According to PET-OMat-S (machine-learned potential), Au$_2$Co$_4$MnMgN$_2$ (I4/mmm, no. 139) has an atomic volume of 11.9 Å³ per atom.

At the r2SCAN meta-GGA level, PbBaTe$_2$ (R$\bar{3}$m, no. 166) shows an atomic volume of 39.4 Å³ per atom.

According to rVV10, GeO (P63mc) has an atomic volume of 16.7 Å³ per atom.

According to DFT (PBEsol), GaIn$_2$Y$_3$La$_3$Ge$_3$ (C2, no. 5) has an atomic volume of 26.0 Å³ per atom.

According to N12, In$_2$Au$_3$Sc$_2$ (R$\bar{3}$m, no. 166) has an atomic volume of 20.8 Å³ per atom.

According to DFT-LDA, PbTi$_3$B (Pm$\bar{3}$m, no. 221) has an atomic volume of 15.4 Å³ per atom.

According to OFR2, InCu$_4$Lu (F$\bar{4}$3m, no. 216) (+2.4% isotropic strain within the (001) plane) has an atomic volume of 15.1 Å³ per atom.

According to MACE-MPA-0 (machine-learned potential), AgLiPd$_2$Ti$_2$ (Amm2, no. 38) has an atomic volume of 16.0 Å³ per atom.

At the r2SCAN meta-GGA level, RhNb$_3$ (Fm$\bar{3}$m, no. 225) shows an atomic volume of 16.7 Å³ per atom. When RhNb3 (Pm-3n) is measured, the volume is 16.73 Å³/atom (diffraction).

According to DFT-LDA, Si3C (P-3m1) has an atomic volume of 14.3 Å³ per atom.

At the DFT (PBEsol) level, BaPtWO6 (P312) shows an atomic volume of 15.1 Å³ per atom.

At the HSE06 hybrid DFT level, ZrSH$_2$ (R3m, no. 160) shows an atomic volume of 11.2 Å³ per atom.

At the r2SCAN meta-GGA level, NbLi$_3$O$_4$ (I4/mmm, no. 139) (-1.5% isotropic strain within the (110) plane) shows an atomic volume of 8.7 Å³ per atom. When unstrained NbLi3O4 (C2/m) is measured, the volume is 9.48 Å³/atom (300 K, diffraction).

According to HSE06 hybrid DFT, SnHgN$_2$ (I$\bar{4}$2d, no. 122) has an atomic volume of 15.9 Å³ per atom.

According to PET-OMat-S (machine-learned potential), Ru$_3$Nb$_2$Sc (P4/mmm, no. 123) has an atomic volume of 16.3 Å³ per atom.

At the DFT (PBEsol) level, La2SrSnO6 (R-3) shows an atomic volume of 15.5 Å³ per atom.